DFT results

* tetragonal Cu2WO4 [#88]: r²SCAN+U volume 19.2 Å³/atom; vs observed: Cu2WO4 (P1): volume = 12.58 Å³/atom (diffraction)
* NiAs-type MgSe [P63/mmc]: r²SCAN+rVV10 formation energy -1.46 eV per atom; vs observed: MgSe (Fm-3m): formation enthalpy = -293 kJ/mol (powder, tabulated experimental enthalpy)
* Ba2AlTaO6 [Fm-3m]: DD-RSH-CAM with spin-orbit coupling calculated band gap Eg 6.27 eV
* rhombohedral silver metaniobate [#161]: r²SCAN K0 146 GPa
* tetragonal W2CuAl4Si [#115]: r²SCAN modulus of rigidity 87 GPa, modulus of elasticity in tension 222 GPa
* monoclinic Pb2Te3 [#15]: r²SCAN+rVV10 magnetic moment 0.00 μ_B/atom
* KTlIn2TeSe3 [P21]: r²SCAN+rVV10 volume 29.2 Å³/atom
* ThPt2CdBi2 [I-42d]: Meep, on r²SCAN+rVV10 wire-grid PER at 248 nm 32.2 dB, wire-grid transmission for the passed polarisation at 248 nm 46 %
* normal spinel magnesium thioindate: r²SCAN modulus of rigidity 28 GPa, modulus of elasticity in tension 73 GPa
* orthorhombic iron(III) oxide bromide [#59]: r²SCAN+U magnetic moment 0.00 μ_B/atom
* rhombohedral Al6TeO12 [#148], temperature: 300: Boltzmann equation in r²SCAN BTE-calculated mean phonon thermal conductivity κph at room temperature using the r²SCAN functional 21.87 W m-1 K-1, lowest directional κL at room temperature (r2SCAN) 21.0 W m-1 K-1, κph anisotropy ratio (max/min, 300 K, r2SCAN-BTE) 1.12, r2SCAN Boltzmann-equation mean phonon linewidth relative to frequency at room temperature 0.68 %, coherence fraction κC/(κP + κC) at room temperature from r2SCAN BTE calculations 2.63 %
* Ag4SbAsS6 [Cm]: r²SCAN magnetic moment 0.00 μ_B/atom
* rhombohedral NaGe2As2 [#166]: r²SCAN+rVV10 density 4.87 g/cm³, energy relative to competing phases 52 meV per atom, energy of cohesion 3.28 eV per atom, Fermi-level density of states 0.30 per eV per atom
* triclinic Na2MgCd3Al2Te8 [#1]: r²SCAN with the gap of HSE06, with independent particles optical constant k of the film at 248 nm 1.50, optical constant n of the film at a wavelength of 248 nm 2.70
* Hg2PtSnSe4 [I-4]: r²SCAN+rVV10 density 7.68 g/cm³, energy relative to competing phases 294 meV per atom, energy of cohesion 2.82 eV per atom, Fermi-level density of states 0.14 per eV per atom
* K2Ni3TeO8 [P21/c]: r²SCAN+U (remark: the magnetic order is undecided) magnetic moment 0.29 μ_B/atom